First-principles data

In the lab, MoN (hexagonal, ordered, P63mc) at ambient pressure shows a band gap of 0 eV (a metal, no gap).
Q: What does r²SCAN give for MoN in P6₃/mmc (at 3 GPa)?
A: The calculated band gap is 0.00 eV.

Q: What does GW (G0W0@r²SCAN) give for NaLaRuH₆ in F4̄3m?
A: The calculated band gap is 3.63 eV.

Q: What does TASK give for Zn₄As₂IBr in I4̄ (+1.6% biaxial strain in the (100) plane)?
A: The calculated band gap is 2.65 eV.

Q: What does PBEsol give for Ca₂CuSi in Fm3̄m (on the lattice of Ca2AgSi)?
A: The calculated band gap is 0.00 eV.

Task: estimate the HSE06 result for CaCu₂P₂ in P3̄m1.
Answer: calculated band gap 0.00 eV

Task: estimate the HISS result for LaAgZn₂ in F4̄3m.
Answer: calculated band gap 0.00 eV

Task: estimate the r²SCAN result for Nb3CuAu2Zn6 in Cmmm (-2.4% uniaxial strain along [010]).
Answer: calculated band gap 0.00 eV

Q: What does PBEsol+DMFT give for SrFeMnSi₂ in I4̄m2?
A: The calculated band gap is 0.00 eV.

Task: estimate the MS0 result for In3BP4 in P-4m2.
Answer: calculated band gap 0.81 eV

Q: What does r²SCAN+SOC give for WNb₄ in C2/m?
A: The calculated band gap is 0.00 eV.

Q: What does rVV10 give for ZrCl4 in I-42m?
A: The calculated band gap is 4.02 eV.

Q: What does HSE06 give for Ga3AlN3As in P3m1 (+3.6% shear strain between [1-100] and [11-20])?
A: The calculated band gap is 0.00 eV.

Experimentally, SrSi2 (P4332) has a band gap of 0.04 eV (polycrystal, electrical transport).
Task: estimate the HISS result for SrSi2 in R-3m.
Answer: calculated band gap 0.00 eV

Task: estimate the HSE06 result for ScInSnAl in P1̄.
Answer: calculated band gap 0.00 eV

Q: What does LDA give for ZrSn₃S₃Se₅ in P3m1 (on the lattice of TiSn3S3Se5)?
A: The calculated band gap is 0.24 eV.

Task: estimate the HSE06 result for Li₆NBr₃ in P3̄m1.
Answer: calculated band gap 3.11 eV